| compound | space group | system | theory | remark | result | experiment |
|---|---|---|---|---|---|---|
| Fe₂Co₃Ni₃ | Pmmm | - | EAM (force field) | - | shear modulus (Hill average) 60.39 GPa; Young's modulus (Hill average) 161.0 GPa | - |
| ScAl₃O₆ | Cm | - | DFT (PBEsol) | - | formation energy -3.01 eV per atom | - |
| orthorhombic LaInO₃ | - | - | SevenNet-0 (machine-learned potential) | - | volume 14.5 Å³ per atom | volume = 13.97 Å³/atom (295 K, diffraction) |
| Li4ZrS3O | Cmc21 | +1.6% uniaxial strain along [100] | DFT (PBE) | - | volume 17.9 Å³ per atom | - |
| BiSbSe₂Te | R3m | - | PET-OMat-S+D3(BJ) (machine-learned potential) | without LO-TO splitting | highest zone-center phonon frequency 178 cm⁻¹ | highest zone-centre phonon = 186.6 cm⁻¹ (5 K, polarised Raman scattering) |
| MnF₂ | - | free-standing 2D crystal | r2SCAN meta-GGA | without LO-TO splitting | highest zone-center phonon frequency 382 cm⁻¹ | - |
| L21 NbFe₂Al | - | +1.5% biaxial strain in the (001) plane | HSEsol | doubtful: the step to a band edge, which was taken from another method's bands, may not hold here | theoretical smallest direct gap 1.589 eV | - |
| Ba2YPaO6 | Fm-3m | - | DFT (PBEsol) | doubtful | mean electron effective mass 8.10 electron masses | - |
| CdMg₃O₄ | Cm | +1.8% shear strain between [010] and [001] | MACE-MPA-0 (machine-learned potential) | - | energy relative to the unstrained cell 0.427 meV/atom; shear stress 0.576 GPa | - |
| Cs₂BrI | P4/mmm | - | DFT (PBE) | - | formation energy -1.74 eV per atom | - |
| cryolite-type Na₃ScF₆ | - | -2% biaxial strain in the (001) plane | DFT (PBEsol) | - | lattice constant a 5.461 Å; lattice constant b 5.696 Å; lattice constant c 9.856 Å; density 2.951 g/cm³; mean distance to the nearest neighbour 2.078 Å; shortest distance from Sc to its first shell of neighbours 1.997 Å | Na3ScF6 (P21/c): a = 5.602 Å (diffraction, on the paper's own axes); unstrained Na3ScF6 (β, P21/c): density = 2.87 g/cm³ (X-ray density, X-ray diffraction) |
| CdI2-type HfS₂ | - | - | HSE06@PBE | - | theoretical smallest direct gap 2.783 eV | - |
| Cs₂Tl₂Br₃Cl₃ | Fmm2 | -0.8% uniaxial strain along [010] | MACE-MPA-0 (machine-learned potential) | - | volume 39.3 Å³ per atom | - |
| HfZrNb3N5 | Imm2 | - | DFT (PBE) | - | density 9.144 g/cm³; mean distance to the nearest neighbour 2.220 Å; lattice constant a 3.156 Å; lattice constant b 4.464 Å; lattice constant c 15.95 Å; mean distance from the Nb site to its 6 nearest neighbours 2.238 Å | - |
| CdHgTe₂ | P3m1 | -1% uniaxial strain along [11-20] | Stillinger-Weber (force field) | - | energy relative to the unstrained cell 0.502 meV/atom; uniaxial stress, positive in tension -0.482 GPa | - |
| ZnGeSi₂N₄ | I4̄ | - | MACE-MPA-0 (machine-learned potential) | - | lowest optical phonon at the zone centre (negative if imaginary) 118.2 cm⁻¹ | - |
| rocksalt SnAs | - | - | r2SCAN meta-GGA | - | density of states within about 0.2 eV of the Fermi level 0.304 states/eV per atom; mean Fermi velocity 15.26 10⁵ m/s | - |
| GaB₅N₃P₃ | P3m1 | at 3 GPa | GFN1-xTB (tight binding) | - | density of states within about 0.4 eV of the Fermi level 0.091 states/eV per atom | - |
| ZrTi₃Re₈ | P3m1 | - | r2SCAN meta-GGA | - | density of states within about 0.4 eV of the Fermi level 0.991 states/eV per atom | - |
| Mn₄N | Pm3̄m | - | DFT-LDA | - | density of states at the Fermi level 1.029 states/eV per atom; spin polarisation near the Fermi level 61.41 %; largest spin moment on one atom 2.681 μB | ordered moment = 0.9 μB (for Mn, face-centre site) |
| TaNb₃N₄ | P6̄m2 | +1.5% biaxial strain in the (0001) plane, other dimensions held | DFT (PBE) | - | mean distance to the nearest neighbour 2.253 Å; shortest distance from Ta to its first shell of neighbours 2.251 Å; longest distance from Ta to its first shell of neighbours 2.251 Å | - |
| Ga2CS | P3m1 | - | GW (G0W0 from LDA) | - | theoretical smallest direct gap 1.698 eV | - |
| TiW | Cmmm | +1.2% shear strain between [010] and [100] | DFT (PBEsol) | without LO-TO splitting | highest zone-center phonon frequency 239 cm⁻¹ | - |
| Si₄CGe₃ | Pm | +3.6% uniaxial strain along [001], other dimensions held | optB88-vdW | - | theoretical band gap 0.00 eV | - |